Calculated properties

magnesium zinc bismuth oxide (MgZnBi4O12) (space group Pm) by HSE03 → calculated bandgap energy 0.74 eV
nickel(1 1 1) (space group Fm-3m), thickness t = 17.8 Å by DFT-LDA → calculated bandgap energy 0.00 eV; vs experiment: bulk Ni (Fm-3m): band gap = 0 eV (a metal, no gap)
aluminum oxychloride (space group Pmmn), 2D sheet, 2L by HSE06@PBE → calculated bandgap energy 7.47 eV
intermetallic WSn2(0001) (space group P6_222), thickness t = 12.5 Å by HSEsol → calculated bandgap energy 0.00 eV
CHf3N3Ti (space group Cm) by DFT (PBE) → calculated bandgap energy 0.00 eV
PbSnSeTe (space group R3m), (11-20) surface, 4.4 Å film by DFT (PBE) → calculated bandgap energy 1.12 eV
C6Hf3Si2Ti (space group P31m) by DFT (PBE) → calculated bandgap energy 0.62 eV
rutile VO2 (space group P42/mnm), (100) surface, 11.3 Å film by vdW-DF2 → calculated bandgap energy 0.00 eV; vs experiment: bulk VO2 (monoclinic, P21/c): band gap = 0.7 eV (low-temperature semiconducting phase)
intermetallic AlCu(1 0 0) (space group C2/m), thickness t = 8.6 Å by DFT-LDA → calculated bandgap energy 0.00 eV; vs experiment: bulk AlCu (body-centered orthorhombic): band gap = 0 eV (metallic, no gap)
strontium calcium zinc nitride (SrCaZnN2) (space group Cmcm) by HSE06@PBE → calculated bandgap energy 1.83 eV
cesium rubidium tin fluoride (CsRbSnF6) (space group P3m1), (11-20)-oriented surface, thickness t = 9.3 Å by HSE06 hybrid DFT → calculated bandgap energy 7.34 eV
AsIn3PSb(11-20) (space group P3m1), thickness t = 8.7 Å by HSE03 → calculated bandgap energy 1.38 eV